First-principles data

We ran r²SCANh on NaDyO₂ in I4₁/amd (remark: 4f levels left out) and found that its theoretical least direct gap is 5.68 eV.
We ran r2SCAN meta-GGA on Hf₂N(01-11) surface in P-3m1 and found that its surface energy is 1.8 J/m2.
We ran r2SCAN meta-GGA on BaSr₂Sc₆Zr₆Sb₆S₃ in Pmmn and found that its theoretical band gap is 0.0 eV.
We ran HSE06 hybrid DFT on olivine-type Ca₂SiS₄ and found that its theoretical least direct gap is 4.25 eV.
When Ni₆IrAl₆Si₂ in R-3m is calculated with OFR2, the volume is 12 Å³/atom.
When NaZn₇Ge₈As₁₅Se in P1 is calculated with r2SCAN meta-GGA, the formation energy is -0.2 eV/atom.
We ran r2SCAN meta-GGA on Sc₃Ta₂Pb₂B₈ in R-3m and found that its magnetic moment is 0.0 μB/atom.
When B-Ta2O5 in C2/c is calculated with r²SCAN+rVV10, the volume is 12 Å³/atom. Measurements on Ta2O5 (Pmmm) find a volume of 12.73 Å³/atom (diffraction).